Calculated properties

formula, space group, system, method, volume [Å³/atom], measured
cubic CaGa4La, "F-43m, no. 216", -, MACE-MPA-0 (machine-learned potential), 21.3, -
monoclinic AlLaSeTe, "Pm, no. 6", superlattice with 1/1 periodicity, vdW-DF-C09, 27.0, -
orthorhombic BaGaGePtSn, "Amm2, no. 38", superlattice with 2/2 periodicity, MACE-MPA-0 (machine-learned potential), 24.1, -
monoclinic molybdenum diarsenide, "C2/m, no. 12", -, PBEsol, 16.6, MoAs2 (C2): volume = 16.77 Å³/atom (diffraction)
Pb2SeS, R-3m, 2 + 2 superlattice, r2SCAN, 28.0, -
MoWPt4Co2, Amm2, 1 + 1 superlattice, PBEsol, 13.8, -
cubic ordered Ta0.5Nb0.5V2, "F-43m, no. 216", -, PBEsol, 14.7, -
orthorhombic La2MnRh2, "Immm, no. 71", -, r2SCAN, 22.4, -
tetragonal CrCu6Hf, "P4/mmm, no. 123", superlattice with 1/1 periodicity, PBEsol, 13.2, -
HfSnPb, Amm2, 1 + 1 superlattice, r2SCAN, 23.8, -
orthorhombic CoFeMn2, "Amm2, no. 38", superlattice with 1/1 periodicity, r2SCAN, 10.2, -
orthorhombic Ag3Au3Sn2, "Pmm2, no. 25", superlattice with 1/1 periodicity, WC, 18.5, -
monoclinic ordered Hf1.5Zr1.5Pt2Ni, "Pm, no. 6", superlattice with 1/1 periodicity, r2SCAN+rVV10, 17.9, -
monoclinic ordered Mg0.75Zn0.25Se0.5S0.5, "Pm, no. 6", superlattice with 2/2 periodicity, PBEsol, 23.4, -
tetragonal copper(I) tetrabromoaluminate, "I-4, no. 82", -, PBEsol, 28.6, "CuAlBr4 (P-42c): volume = 29.04 Å³/atom (293 K, diffraction)"
Po3P2, R-3m, -, r2SCAN+D3(BJ), 27.4, -
CaAu2Sn2, C2/m, -, r2SCAN, 24.4, -
NaCuMnTeSe, P3m1, 2 + 2 superlattice, SevenNet-0 (machine-learned potential), 23.8, -
monoclinic CCr2N, "C2/m, no. 12", superlattice with 2/2 periodicity, PBEsol, 8.0, -
orthorhombic Ca2InIrPd, "Pmmm, no. 47", superlattice with 1/1 periodicity, PET-OMAD-S (machine-learned potential), 22.0, -
hexagonal Cu3Sn, "P63/mmc, no. 194", -, PBEsol, 13.9, "Cu3Sn (Cmcm): volume = 14.28 Å³/atom (293 K, diffraction)"
orthorhombic AgHf2HgNi8, "Pmn21, no. 31", superlattice with 2/2 periodicity, PBEsol, 12.8, -
inverse Heusler CoFe2Si, "F-43m, no. 216", -, r2SCAN, 10.8, -
cubic GePtSe, "P213, no. 198", -, r2SCAN, 18.6, GePtSe (Pca21): volume = 18.24 Å³/atom (diffraction)
CaPdAlGe, R3m, -, PET-OMat-S (machine-learned potential), 21.2, -
hexagonal close-packed tantalum metal, -, -, r2SCAN, 18.5, Ta (P-421m): volume = 18.34 Å³/atom (diffraction)
orthorhombic GaPd2Sr, "Pmmn, no. 59", -, PBEsol, 21.4, -
CuPN2, I-42d, -, HSE06, 9.6, -
tetragonal Ba2BiOSbSr2, "I4mm, no. 107", superlattice with 1/1 periodicity, MACE-MPA-0 (machine-learned potential), 35.6, -
rhombohedral ordered LiLuPdSi0.5Ge0.5, "R3m, no. 160", superlattice with 2/2 periodicity, r2SCAN, 16.1, -
orthorhombic CLa2MgN, "Cmmm, no. 65", superlattice with 1/1 periodicity, PBEsol, 19.6, -
CdHgS2, P4/mmm, 3 + 3 superlattice, r2SCAN, 20.8, -